DFT results

Task: estimate the r2SCAN meta-GGA result for VZn3 in P4/mmm.
Answer: atomic volume 14 Å3/atom
Experimentally, VZn3 (Pm-3m) has a volume of 14.24 Å³/atom (diffraction).

Q: What does r2SCAN meta-GGA give for the 193Ir Mössbauer spectrum of tetragonal Y2Ir3GaSi4 in #115?
A: The mean IS (vs. metallic Ir) is 0.82 mm/s.

Task: estimate the r2SCAN meta-GGA result for elpasolite Cs2KAlF6.
Answer: average Bader volume per Cs atom 32.5 Å³, average Bader volume per K atom 18.1 Å³, average Bader volume per Al atom 3.1 Å³ and average Bader volume per F atom 14.7 Å³

Q: What does r2SCAN+rVV10 give for monoclinic Cs2Ce2PuSe6 in #12?
A: The Cs-site Vzz is -10.2 ×10²¹ V/m², the electric field gradient asymmetry η at the cesium nucleus is 0.03, the magnitude of CQ(Cs) is 0.846 MHz and the highest Cs NQR frequency is 0.181 MHz.

Q: What does r2SCAN meta-GGA give for trigonal BiGaAsO6 in #163 (remark: metallic, and in good metals electrons carry most of the heat)?
A: The Pugh's ratio B/G is 1.90, the vl is 6.26 km/s, the speed of sound (transverse waves) is 3.48 km/s, the average speed of sound is 3.88 km/s, the Debye temperature TD is 513 K and the minimum lattice thermal conductivity is 1.5 W/m·K.

Q: What does r2SCAN meta-GGA give for YScMn2Si2C in Cm?
A: The density of states at the Fermi level is 0.47 per eV per atom.

Task: estimate the r2SCAN+rVV10 result for C16H20F12O4 in P-1.
Answer: energy above the convex hull 273 meV per atom, cohesive energy (E_coh) 4.47 eV per atom and theoretical density 1.79 g/cm3

Task: estimate the r2SCAN meta-GGA result for hexagonal Mg4Ir2GeSi in #187.
Answer: plasma energy ħω_p 5.12 eV, root-mean-square Fermi velocity 9.07 ×10⁵ m/s, product of resistivity and mean free path 18.4 ×10⁻¹⁶ Ω m², ωp,min 0.98 eV, maximum plasma frequency 6.23 eV and product of bulk resistivity and mean free path (ρ0λ) along the optimal axis 12.6 ×10⁻¹⁶ Ω m²

Q: What does HSE06 hybrid DFT give for RbFeInF6 in C2?
A: The calculated energy band gap is 2.8 eV.

Task: estimate the r2SCAN meta-GGA result for Sr2NiAgAs2 in P-6m2.
Answer: density of states at the Fermi level 0.51 per eV per atom

Q: What does r2SCAN meta-GGA give for cubic calcium difluoride in #225?
A: The Pugh's ratio B/G is 2.03, the vl is 6.79 km/s, the speed of sound (transverse waves) is 3.70 km/s, the average speed of sound is 4.13 km/s, the Debye temperature TD is 518 K and the minimum lattice thermal conductivity is 1.4 W/m·K.
As measured, CaF2 (Fm-3m) has a longitudinal speed of sound of 6.674 km/s (fluorite, 295.5 K, Hill average of single-crystal constants, pulse ultrasonic), a transverse speed of sound of 3.64 km/s (isotropic average) and a Debye temperature of 474 K (representative value).

Task: estimate the r2SCAN meta-GGA result for monoclinic Tl4SiS4 in #9.
Answer: r2SCAN band gap without spin-orbit coupling 2.14 eV
As measured, Tl4SiS4 (phase not stated) has a band gap of 2.2 eV.